## L12 Fe3Al in Pm-3m
DFT (r2SCAN) results
formation energy per atom: -0.17 eV/atom
lab value: Fe3Al (Fm-3m): formation enthalpy -78 kJ/mol, or -0.202 eV/atom (assessed experimental data)